Simulation summary

Compound & Symmetry & Case & observed & Method & Remark & Result \\
\hline
hexagonal WSi$_2$ & - & - & - & DFT (PBEsol) & - & lowest zone-center optical phonon frequency (negative if imaginary) 153.7 cm^-1 \\
Ta$_5$P$_6$ & No. 193 & +2.25% isotropic strain within the (10$\bar{1}$0) plane & - & MACE-MPA-0 (machine-learned potential) & - & volume 16.7 A^3/atom \\
NaLi5Sb2 & P3m1 & - & - & DFT (PBEsol) & - & shear modulus (VRH average) 20.87 GPa; Hill-averaged Young's modulus 50.05 GPa; elastic constant C$_{11}$ 67.10 GPa; elastic constant C$_{12}$ 15.34 GPa; elastic constant C$_{13}$ 6.86 GPa \\
PaYO$_4$ & No. 141 & +4.5% biaxial (001) strain at constant perpendicular cell length & - & DFT (PBEsol) & without LO-TO splitting & highest Γ-point phonon frequency 603 cm^-1 \\
YScAl2N4 & P2/m & - & - & DFT (r2SCAN) & - & calculated E$_g$ 1.02 eV \\
ZnCd$_4$MgTe$_6$ & No. 8 & - & - & HSE06@PBE & - & calculated E$_g$^dir 1.644 eV \\
LaSnRuTiO6 & F-43m & - & - & DFT (PBE) & - & density of states within about 0.2 eV of the Fermi energy 0.322 states/eV per atom; degree of spin polarisation around E$_F$ -73.49 %; largest local magnetic moment (spin contribution) 0.760 μB \\
RuTiSr$_2$O$_6$ & No. 123 & - & - & DFT (PBE) & - & lattice parameter a 5.610 Å; lattice parameter c 3.887 Å; mass density 5.704 g cm⁻³; mean nearest-neighbor separation 2.118 Å; shortest O–X distance (X in the first shell) 1.944 Å; distance from O to its farthest first-shell neighbor 2.003 Å \\
ordered Al$_{0.25}$Ga$_{0.75}$N & No. 156 & -0.75% strain applied along the [11$\bar{2}$0] axis & - & DFT (PBE) & - & CBM effective mass 0.21 mₑ \\
alpha-cristobalite GeO$_2$ & No. 92 & - & GeO2 (rutile, P42/mnm): band gap 4.68 eV (10 K, optical absorption) & DFT (r2SCAN) & - & calculated E$_g$ 3.90 eV \\
Cu6ZnGe & P-6m2 & +1.6% biaxial strain in the (0001) plane, other dimensions held & - & DFT (PBEsol) & - & density of states within about 0.2 eV of the Fermi energy 0.320 states/eV per atom; E(ε) − E(0) 6.178 meV/atom; mean in-plane normal stress in the tension-positive convention 5.039 GPa \\
Pt$_3$Pd & No. 221 & - & - & DFT (LDA) & - & density of states within about 0.2 eV of the Fermi energy 1.751 states/eV per atom; average Fermi velocity 3.097 10⁵ m/s; shear modulus (VRH average) 76.25 GPa; Hill-averaged Young's modulus 210.9 GPa; elastic constant C$_{11}$ 361.9 GPa; elastic constant C$_{12}$ 270.6 GPa \\
Sn$_3$ZrSe$_8$ & No. 164 & - & - & DFT (LDA) & - & calculated E$_g$ 0.19 eV \\
CuBa$_2$HgO$_4$ & No. 123 & - & - & MACE-MPA-0 (machine-learned potential) & - & volume 19.0 A^3/atom \\
Pt$_4$CoFe$_3$ & No. 12 & +1% strain applied along the [001] axis & - & DFT (r2SCAN) & - & density of states within about 0.2 eV of the Fermi energy 0.495 states/eV per atom; degree of spin polarisation around E$_F$ -42.60 %; largest local magnetic moment (spin contribution) 3.317 μB \\
PdPt$_2$TiSi$_4$ & No. 6 & - & - & DFT (LDA) & - & volume 14.7 A^3/atom \\
Sn$_2$GeSiO$_8$ & No. 65 & +1.5% isotropic strain within the (001) plane & - & DFT (PBE) & - & volume 10.9 A^3/atom \\
ordered Ga$_{0.5}$Al$_{0.5}$Sb & No. 160 & - & - & r²SCAN+D4 & - & elastic Debye temperature θ$_D$ 283.1 K \\
Pb$_6$SeS$_2$Te$_3$ & No. 157 & - & - & DFT (PBE) & doubtful & CBM effective mass 0.21 mₑ \\
Ga$_2$In$_2$N$_3$Sb & No. 38 & - & - & DFT (PBE) & - & mass density 5.839 g cm⁻³; mean nearest-neighbor separation 2.106 Å; lattice parameter a 3.485 Å; cell length b 7.852 Å; lattice parameter c 11.07 Å; mean N-site bond distance (CN = 4) 2.218 Å \\
orthorhombic-I HfO$_2$ & No. 61 & +0.8% isotropic strain within the (100) plane & unstrained HfO2 (Pbca): volume 11.04 Å³/atom (diffraction) & SevenNet-0 (machine-learned potential) & - & volume 11.8 A^3/atom \\
spinel CdLu$_2$Se$_4$ & - & +1% isotropic strain within the (110) plane & - & DFT (PBE) & - & volume 28.8 A^3/atom \\
Cd$_2$SnSeTe$_2$ & No. 156 & - & - & rev-vdW-DF2 & - & density of states within about 0.2 eV of the Fermi energy 0.142 states/eV per atom \\
fergusonite NbGdO$_4$ & - & - & b = 11.09 Å (diffraction, on the paper's own axes) & PBE+U & - & lattice parameter a 7.264 Å; cell length b 11.28 Å; lattice parameter c 5.200 Å; cell angle beta (conventional cell) 132.0 degrees \\
TaMo$_2$NbS$_8$ & No. 187 & pressure: 4 GPa & - & GFN1-xTB (tight binding) & - & density of states within about 0.4 eV of the Fermi energy 0.442 states/eV per atom \\
Nb$_2$SnNiO$_8$ & No. 12 & +1% biaxial (001) strain at constant perpendicular cell length & - & DFT (PBE) & - & magnetic moment 0.17 μB/atom \\
Sn$_3$SeTe$_2$ & No. 164 & - & - & DFT (PBE) & - & volume 31.1 A^3/atom \\
AlInAsSb & No. 156 & - & - & r²SCAN+D4 & - & lowest zone-center optical phonon frequency (negative if imaginary) 46.04 cm^-1 \\
TiHgO$_3$ & No. 167 & - & - & DFT (PBEsol) & - & volume 11.4 A^3/atom \\
β-Li$_3$PO$_4$ & No. 31 & +0.8% strain applied along the [001] axis & Li3PO4 (Pmn21): a = 6.115, b = 5.234, c = 4.845 Å (on the paper's own axes); unstrained Li3PO4 (lithiophosphate, Pmn21): density 2.479 g/cm³ (calculated from lattice constants, X-ray cell) & DFT (PBE) & - & lattice parameter a 6.136 Å; cell length b 5.268 Å; lattice parameter c 4.937 Å; mass density 2.410 g cm⁻³; mean nearest-neighbor separation 1.707 Å; shortest Li–X distance (X in the first shell) 1.938 Å \\
TaSiC$_2$ & No. 156 & - & - & PET-OMat-S (machine-learned potential) & - & shear modulus (VRH average) 68.33 GPa; Hill-averaged Young's modulus 183.5 GPa; elastic constant C$_{11}$ 341.0 GPa; elastic constant C$_{12}$ 109.1 GPa; elastic constant C$_{13}$ 118.6 GPa; elastic constant C$_{33}$ 377.7 GPa \\
Zn$_3$S$_2$Se & No. 119 & -0.5% isotropic strain within the (001) plane & - & Stillinger-Weber (force field) & - & E(ε) − E(0) 0.326 meV/atom; mean in-plane normal stress in the tension-positive convention -0.498 GPa \\